We ran DFT-PBE on NbNiP in Pnma and found that its V/N is 13.1 A^3/atom.
When MnAu<sub>3</sub> in I4/mmm is calculated with DFT-PBE, the maximum local magnetic moment is 4.11 μ_B, the volume magnetization μ<sub>0M</sub> is 0.00 T, the unsigned degree of spin polarisation at E<sub>F</sub> is 0.0 % and the energy advantage of parallel spin alignment over the best alternative arrangement is 0.0 meV per magnetic atom.
When NaFeS<sub>2</sub> in I-42d is calculated with DFT-PBEsol, the calculated min. direct gap is 0.57 eV.
When PdSeS in P2<sub>1</sub>/c is calculated with DFT-HSE06, the calculated min. direct gap is 1.26 eV. In the lab, PdSeS (alloy, Pbca) shows a band gap of 0.65 eV.
We ran DFT-HSE06 on Cs<sub>2</sub>Te (cesium telluride) in P6<sub>3</sub>/mmc and found that its calculated min. direct gap is 2.45 eV and its calculated fundamental gap including spin–orbit effects is 2.31 eV. In the lab, Cs2Te (Pnma) shows a band gap of 3.3 eV.
We ran r²SCANh on tetragonal Ruddlesden-Popper Sr3Hf2O7 in I4/mmm and found that its V/N is 14.6 A^3/atom.
When CaMn2O4 in Fddd is calculated with DFT-HSE06, the V/N is 11.9 A^3/atom. Experiment gives CaMn2O4 (Pbcm) a volume of 10.84 Å³/atom (280 K, diffraction).
We ran DFT-r2SCAN on Zr2OsCu2Al in P-3m1 and found that its heat of formation is -0.37 eV per atom.